a SrCaInN(001) slab (space group Cmcm) (14.8 Å thin film) was studied in HSE, where its theoretical band gap equals 0.00 eV.
Within DFT-LDA, a sheet of ZrSnSe4 is found to have a theoretical band gap of 0.00 eV.
Sc2TeSe (space group P4/mmm) was studied in HSE, where its theoretical band gap equals 0.00 eV.
Within BLYP, a Sr2Zr2Sb2OF2(100) slab (space group I4/mmm) (6.5 Å thin film) is found to have a theoretical band gap of 0.00 eV.
Within r²SCAN, Co4Ag4Cu3Ru (space group Cm) is found to have a theoretical band gap of 0.00 eV.
Within SOGGA11, Ca2HfO4 (space group Pbam) is found to have a theoretical band gap of 4.48 eV.
The (110) surface of HfTi2C2N (space group I4mm) (4.4 Å film) was studied in HSE, where its theoretical band gap equals 0.00 eV.
Within r2SCAN+D3(BJ), TaPt2Se4STe (space group Cm) is found to have a theoretical band gap of 0.00 eV.
A (11-20) slab of BaSr2Cu (around 9 Å in thickness, indices relative to the ordered structure's axes, outermost Ba exchanged for K) was studied in HSE, where its theoretical band gap equals 0.00 eV.
Within vdW-DF3-opt2, NbWPtAl3 (space group R3m) is found to have a theoretical band gap of 0.00 eV.
an Y2PdGe2(100) slab (space group P4/mbm) (6.8 Å thin film) was studied in HSE, where its theoretical band gap equals 0.00 eV.
a Ba2Sr8Mg(100) slab (space group C2/m) (8.3 Å thin film) was studied in HSE12s, where its theoretical band gap equals 0.00 eV.
Within r²SCAN, Ba4S3O (space group P-43m) is found to have a theoretical band gap of 2.70 eV.
A (11-20) slab of LiO (dilithium peroxide) (space group P-6m2) (6.2 Å thin film) was studied in GGA-PBEsol, where its theoretical band gap equals 1.53 eV. When bulk LiO (P63/mmc) is measured, the optical gap is 3.0 eV (powder, 295 K, UV/Vis diffuse reflectance).
Within sX-LDA, a half-Heusler lithium magnesium nitride(110) slab (7.0 Å thin film) is found to have a theoretical band gap of 1.86 eV. As measured, bulk LiMgN (alloy, Fm-3m) has a band gap of 3.3 eV.
Within HSEsol+SOC, a Ni3Cu2Ga(100) slab (space group Cmmm) (7.3 Å thin film) is found to have a theoretical band gap of 0.00 eV.